DFT results

Task: estimate the DFT-r2SCAN result for Ta₂PtSn₃ (space group P3̄m1).
Answer: V/N 24.5 Å3/atom

Task: estimate the DFT-HSE06 result for TiVO₂ (space group P6₃/mmc).
Answer: V/N 9.7 Å3/atom

Q: What does DFT-r2SCAN give for YZn2MoO6 (space group C2/m)?
A: The V/N is 12.7 Å3/atom.

Q: What does DFT-r2SCAN give for NbGe₅ (space group P1̄)?
A: The V/N is 19.8 Å3/atom.

Q: What does r2SCAN+rVV10 give for In₃P₂ (space group Cm)?
A: The V/N is 26.1 Å3/atom.

Task: estimate the r2SCAN+rVV10 result for iridium(IV) selenide (space group Pnnm).
Answer: V/N 19.4 Å3/atom
Measurements on IrSe2 (Pnma) find a volume of 19.35 Å³/atom (diffraction).

Q: What does DFT-r2SCAN give for CrGa₄Ge (space group C2)?
A: The V/N is 18.0 Å3/atom.

Task: estimate the r2SCAN+U+rVV10 result for Ni(OH)F (space group R3m).
Answer: V/N 9.6 Å3/atom